Simulation summary

ordered In0.5Al0.5P0.5As0.5 [P3m1, no. 156], at p = 1 GPa; GLLB-SC; calculated minimum direct band gap: 2.291 eV
BeHg3Se2Te2 [Pmm2, no. 25]; HSE12s; calculated minimum direct band gap: 0.327 eV
barium lead telluride BaPbTe2 [R-3m, no. 166]; HSE06; calculated minimum direct band gap: 2.230 eV
WMo2Se2Te4 [P-6m2], -3% biaxial strain in the (0001) plane; DD-PBE0; calculated minimum direct band gap: 1.224 eV
ordered Na0.2K0.4Rb0.4F [C2/m, no. 12]; HSE06; calculated minimum direct band gap: 7.919 eV
ordered BCl0.5Br2.5 [Pm, no. 6]; vdW-DF; calculated minimum direct band gap: 3.883 eV
sodium thallium cadmium sulfide NaTlCdS2 [C2/m, no. 12]; HSE06; calculated minimum direct band gap: 1.952 eV
Sr3Bi2Se4Te2 [R-3m]; PBEsol; calculated minimum direct band gap: 0.696 eV
zirconium oxide ZrO2 [Pca21, no. 29]; DD-r²SCANH; calculated minimum direct band gap: 6.308 eV [experimental value: ZrO2 (monoclinic, P21/c): smallest direct gap 5.3 eV (electron energy loss spectroscopy)]
body-centered cubic SeF6; LDA+SOC; calculated minimum direct band gap: 4.361 eV
Pb6SSe5 [C2/m, no. 12], +1% (100) biaxial strain, out-of-plane dimension fixed; HISS; calculated minimum direct band gap: 0.972 eV; strain-induced change in total energy: 2.170 meV per atom; avg. in-plane stress (+ = tension): 1.190 GPa
ordered Ge0.25Si0.75 [P-4m2, no. 115], uniaxial strain ∥ [100]: +1.6%; HSE06; calculated minimum direct band gap: 1.016 eV
ordered In0.5Ga0.5BAs2 [Amm2, no. 38]; HISS; calculated minimum direct band gap: 1.172 eV; hole effective mass m_h* harmonically averaged over directions: 0.197 m₀
aluminum tin telluride AlSnTe3 [P-31m, no. 162]; r²SCAN+rVV10; calculated minimum direct band gap: 1.062 eV
ZnIn2S2Se2 [P1], at 4 GPa; r²SCAN+SOC; calculated minimum direct band gap: 1.723 eV
magnesium lead tin sulfide MgPbSnS3 [P3m1, no. 156]; HSEsol; calculated minimum direct band gap: 0.882 eV
Y6MoO12 [R-3], +3% shear strain between [11-20] and [1-100]; DD-RSH-CAM+SOC; calculated minimum direct band gap: 4.833 eV
potassium copper sulfide KCuS [P-6m2, no. 187]; HSE06; calculated minimum direct band gap: 1.695 eV
calcium magnesium telluride CaMg2Te3 [Immm, no. 71]; N12-SX; calculated minimum direct band gap: 2.345 eV
chalcopyrite CdSiAs2 [I-42d]; HSE06; calculated minimum direct band gap: 1.444 eV [experimental value: band gap 1.55 eV (chalcopyrite, 298 K, direct)]
yttrium scandium oxide YSc3O8 [Cm, no. 8], +0.8% (010) biaxial strain; LDA; calculated minimum direct band gap: 3.392 eV
indium gallium scandium nitride InGa5ScN7 [R3m, no. 160]; HSE06; calculated minimum direct band gap: 2.202 eV; hole effective mass m_h* harmonically averaged over directions: 0.723 m₀
cesium tin hydride CsSnH [Ama2, no. 40], sheared by +0.75% between the [010] and [100] axes; r²SCAN+SOC; calculated minimum direct band gap: 0.858 eV
Cu2CdSiS4 [Pmn21], at 7.5 GPa; DD-r²SCANH; calculated minimum direct band gap: 2.837 eV [experimental value: Cu2CdSiS4 (orthorhombic, Pmn21) at ambient pressure: band gap 2.45 eV]
Ga4NP2As [I-42m, no. 121], sheared by +5.4% between the [110] and [001] axes; DD-r²SCANH; calculated minimum direct band gap: 1.404 eV
BeCu2SnSeS3 [P1, no. 1], at p = 20 GPa; rev-vdW-DF2; calculated minimum direct band gap: 0.726 eV
SiP [P-3m1, no. 164]; HSE06+D3(BJ); calculated minimum direct band gap: 2.648 eV [experimental value: SiP (Cmc21): band gap 1.71 eV]
barium indium oxide BaIn2O4 [I41/amd, no. 141]; HSE06; calculated minimum direct band gap: 3.275 eV; G_H: 28.37 GPa; Hill-averaged Young's modulus: 79.04 GPa; ν (Hill average): 0.393; aggregate compressional wave velocity V_P: 5.016 km/s; aggregate shear-wave velocity V_S: 2.105 km/s [experimental value: BaIn2O4 (monoclinic, P21/c): band gap 2.8 eV (powder, diffuse reflectance)]
magnesium zinc oxide Mg2ZnO3 [I4/mmm, no. 139], uniaxial strain ∥ [001]: +1.6%; AM05; calculated minimum direct band gap: 3.173 eV
sodium indium yttrium iodide Na2InYI6 [R3, no. 146], lattice parameters set to Na2InBiI6 values; LDA; calculated minimum direct band gap: 2.662 eV
K4PdP2S8 [P-1, no. 2]; GW (G₀W₀@r²SCAN); calculated minimum direct band gap: 3.682 eV
monoclinic InSe [C2/m, no. 12], sheared by +2.25% between the [010] and [100] axes; rev-vdW-DF2; calculated minimum direct band gap: 1.021 eV [experimental value: unstrained InSe (rhombohedral, R3m): smallest direct gap 1.35 eV]